We ran DFT (r2SCAN) on Zn2Ir3La (space group P6/mmm, no. 191) and found that its K0 is 178 GPa.
We ran DFT (r2SCAN) on Zn2Au2AgBa (space group P-3m1, no. 164) and found that its K0 is 66 GPa.
We ran DFT (r2SCAN) on Al3Hf3N (space group Fd-3m, no. 227) and found that its K0 is 153 GPa.
When Pt2RhNi (space group P4/mmm, no. 123) is calculated with DFT (r2SCAN), the K0 is 243 GPa.
We ran DFT (r2SCAN) on PdRu3Y4 (space group P4/mmm, no. 123) and found that its K0 is 113 GPa.
We ran DFT (r2SCAN) on TiTaN2 (space group P4/mmm) and found that its K0 is 328 GPa.
When Ga3SrGe (space group I4mm, no. 107) is calculated with DFT (r2SCAN), the K0 is 57 GPa.
We ran DFT (r2SCAN) on Ga5AuSc6 (space group Cmmm, no. 65) and found that its K0 is 89 GPa.
When β-BaZrP2O8 is calculated with DFT (r2SCAN), the K0 is 71 GPa.
When Zn2SrN2 (space group P-3m1, no. 164) is calculated with DFT (r2SCAN), the K0 is 122 GPa.
When Cu6SrAs2 (space group P4/mmm, no. 123) is calculated with DFT (r2SCAN), the K0 is 79 GPa.
We ran DFT (r2SCAN) on Al4Ag8Y (space group I4/mmm, no. 139) and found that its K0 is 101 GPa.
We ran DFT (r2SCAN) on Au4Pd2Hf (space group C2/m, no. 12) and found that its K0 is 166 GPa.
When ZnCu2CoSc4 (space group R-3m, no. 166) is calculated with DFT (r2SCAN), the K0 is 90 GPa.
When IrRuCoW (space group Pmmm, no. 47) is calculated with DFT (r2SCAN), the K0 is 302 GPa.
When SnTa3P6O24 (space group R3, no. 146) is calculated with DFT (r2SCAN), the K0 is 68 GPa.
We ran DFT (r2SCAN) on Sr2Pt8P (space group Amm2) and found that its K0 is 157 GPa.
When MnCrY2Si2C (space group Cm, no. 8) is calculated with DFT (r2SCAN), the K0 is 105 GPa.
When WC-type VN (space group P-6m2, no. 187) is calculated with DFT (r2SCAN), the K0 is 358 GPa. Experiment gives VN (Fm-3m) a bulk modulus of 267.7 GPa (film, from elastic constants measured by line-focus acoustic microscopy).
We ran r2SCAN+rVV10 on BaPtAl (space group P4/nmm) and found that its K0 is 22 GPa.
When RhPtO2 (space group R-3m, no. 166) is calculated with DFT (r2SCAN), the K0 is 226 GPa.
We ran DFT (r2SCAN) on Y2Ir4CuGe3 (space group P-4m2) and found that its K0 is 175 GPa.
When Pd3Ni4Co2 (space group C2/m, no. 12) is calculated with DFT (r2SCAN), the K0 is 199 GPa.
When Zn2Rh5Fe (space group I4/mmm, no. 139) is calculated with DFT (r2SCAN), the K0 is 216 GPa.